DFT results

## MoV2 (Fd-3m, #227)
r2SCAN results
bulk modulus: 226 GPa

## B2 LuAu (Pm-3m)
r2SCAN results
bulk modulus: 106 GPa

## ordered In0.75Al0.25As (P-4m2, #115)
PET-OMAD-S (machine-learned potential) results
bulk modulus: 55 GPa

## NiCuAl2 (P4/mmm)
PBEsol results
bulk modulus: 153 GPa

## CuAu-I-type GaAs0.5Sb0.5
PET-OMAD-S (machine-learned potential) results
bulk modulus: 54 GPa

## zinc blende CdS (F-43m, #216)
LDA results
bulk modulus: 68 GPa
lab value: CdS (hexagonal, P63mc): bulk modulus 59 GPa (293 K, polycrystal average from single-crystal data)

## rock-salt CaSe (Fm-3m)
PBEsol results
bulk modulus: 52 GPa
lab value: bulk modulus 49 GPa (rock-salt)

## antifluorite Ca2Ge
PBEsol results
bulk modulus: 37 GPa

## CuInTe2 (I-42d, #122)
PBEsol results
bulk modulus: 51 GPa
lab value: bulk modulus 45.4 GPa (chalcopyrite)

## C2HfVW (R3m, #160)
PBEsol results
bulk modulus: 254 GPa

## rock-salt MgSe (Fm-3m), -1.5% uniaxial strain along [110]
PBEsol results
bulk modulus: 67 GPa
lab value: MgSe (Fm-3m): bulk modulus 62.8 GPa (powder, energy-dispersive X-ray diffraction under pressure)

## zinc-blende ZnSe (F-43m), +1% biaxial strain in the (110) plane
PBEsol results
bulk modulus: 62 GPa
lab value: unstrained ZnSe (F-43m): bulk modulus 59.5 GPa